Computed values

WIr2Ti (space group P4/mmm)
functional: PET-MAD-S 1.6 (machine-learned potential)
E$_{f}$: -0.59 eV per atom

TaW$_{2}$Nb (space group F$\bar{4}$3m)
functional: PBEsol
E$_{f}$: -0.07 eV per atom

Nb$_{3}$Ir (space group Pm$\bar{3}$n)
functional: PBEsol
E$_{f}$: -0.43 eV per atom

TiAgAl$_{2}$ (space group P4/mmm)
functional: PBE
E$_{f}$: -0.30 eV per atom

Cu$_{3}$Sn (space group Pm$\bar{3}$m)
functional: r2SCAN
remark: doubtful: it includes the strain energy of another functional's geometry
E$_{f}$: 0.07 eV per atom
experimental value: Cu3Sn (ε): formation enthalpy = -31 kJ/mol (298 K)

ZrTiSi (space group R3m)
functional: r2SCAN
E$_{f}$: -0.29 eV per atom

WZrTi$_{2}$N$_{2}$ (space group Amm2)
functional: PBE
remark: doubtful: it includes the strain energy of another functional's geometry
E$_{f}$: -1.12 eV per atom

cubic CsCdCl$_{3}$
functional: MACE-MPA-0+D3(BJ) (machine-learned potential)
E$_{f}$: -1.70 eV per atom
experimental value: CsCdCl3 (6-layer polytype, P63/mmc): formation enthalpy = -873 kJ/mol (powder, 298.1 K, solution calorimetry)

Mo2NbCN2 (space group P3m1)
functional: PBE
E$_{f}$: -0.53 eV per atom

TiPt$_{2}$Al (space group P4mm)
functional: PET-OMAD-S (machine-learned potential)
E$_{f}$: -0.83 eV per atom

AgCuSn (space group F$\bar{4}$3m)
functional: PET-OMat-S (machine-learned potential)
E$_{f}$: 0.04 eV per atom

Zr2NbCN2 (space group I4mm)
functional: LDA
remark: doubtful: it includes the strain energy of another functional's geometry
E$_{f}$: -1.56 eV per atom

W$_{3}$Ta (space group P4$_{2}$/mmc)
functional: PBEsol
E$_{f}$: 0.06 eV per atom

InAlPSb (space group P3m1)
functional: PBEsol
E$_{f}$: -0.12 eV per atom

TiSiN (space group I-4m2)
functional: PBEsol
E$_{f}$: -0.70 eV per atom

VMo$_{2}$B$_{6}$ (space group R$\bar{3}$m)
functional: PBEsol
E$_{f}$: -0.48 eV per atom